* Ti4Mo3 (C2/m): HSE06 theoretical bandgap energy 0.00 eV
* In2AsPS2 (Pm): r2SCAN theoretical bandgap energy 0.00 eV
* Nb3SiN (Cmcm), (110) facet, 12.5 Å slab: HISS theoretical bandgap energy 0.00 eV
* Cd4ZnSTe2Se2 (C2): LMBJ theoretical bandgap energy 1.74 eV
* GaScAlN2P (Cm): HSE06 theoretical bandgap energy 1.77 eV
* SrVO3 (P21/m), (010) facet, 5.9 Å slab: PBEsol theoretical bandgap energy 0.61 eV
* TiSiO4 (P-421m), (100) facet, 8.7 Å slab: PBEsol theoretical bandgap energy 2.13 eV
* TaMo10 (C2/m), (100) facet, 16.8 Å slab: r²SCAN+SOC theoretical bandgap energy 0.00 eV
* BaBiS2F (P4/nmm), (100) facet, 4.2 Å slab: PBEsol theoretical bandgap energy 1.35 eV
* FeCo2 (C2/m): SOGGA theoretical bandgap energy 0.00 eV
* Ti3TaGa2C2 (P3m1), (11-20) facet, 6.1 Å slab: r2SCAN theoretical bandgap energy 0.00 eV
* TiCoPtGa (I-4m2): HSE06 theoretical bandgap energy 0.00 eV
* SrMg2Pt (Cmcm), (001) facet, 12.2 Å slab: vdW-DF-C09 theoretical bandgap energy 0.00 eV
* ScHfAs (P4/nmm): HSE06 theoretical bandgap energy 0.00 eV
* MnPdNiGa (I-4m2), (100) surface, 5.7 Å film: r²SCAN+rVV10 theoretical bandgap energy 0.00 eV
* AuCu2Zn (I-4m2), (100) facet, 9.4 Å slab: HSE06 theoretical bandgap energy 0.00 eV
* La3Al4GaSnO14 (C2): evGW0@r²SCAN theoretical bandgap energy 6.48 eV
* CdAlSbSe (R3m), (11-20) facet, 10.8 Å slab: HSE06 theoretical bandgap energy 1.88 eV
* Pr2O2S (P-3m1): PBEsol+U+SOC theoretical bandgap energy 2.36 eV
* Ti3Co2Si3 (Cmcm): HSE06 theoretical bandgap energy 0.00 eV
* FeCr2Se4 (C2/m), (010) facet, 9.0 Å slab: HSE12 theoretical bandgap energy 0.85 eV
* CsRb2MgBr5 (Immm), (100) facet, 10.5 Å slab: r2SCAN theoretical bandgap energy 4.05 eV
* Y3Se2 (R-3m): r2SCAN theoretical bandgap energy 0.00 eV
* BaSrSnS4 (P21/m): HSE12s theoretical bandgap energy 3.43 eV
* ordered GaSe0.5S0.5 (Imm2): rev-vdW-DF2 theoretical bandgap energy 1.06 eV
* BaCuCrAs2 (I-4m2): HISS theoretical bandgap energy 0.00 eV
* Sc4Ag2CuAl (R-3m): HSE06 theoretical bandgap energy 0.00 eV
* ordered In0.75Ga0.25As (P3m1), (11-20) facet, 4.2 Å slab: PBEsol theoretical bandgap energy 1.73 eV [experimental value: bulk In0.75Ga0.25As (alloy, F-43m): band gap = 0.57 eV (12 K, band-to-band photoluminescence peak)]
* CaTa2O6 (C2/m): PBEsol theoretical bandgap energy 4.19 eV [experimental value: CaTa2O6 (phase not stated): band gap = 4.0 eV]
* Y2Ni2Sn (Immm): HSE06 theoretical bandgap energy 0.00 eV
* Ba4Ca5Se3Te6 (C2): HSE06 theoretical bandgap energy 2.33 eV
* CaLaPt4In2 (P-6m2), (11-20) surface, 11.5 Å film: HISS theoretical bandgap energy 0.00 eV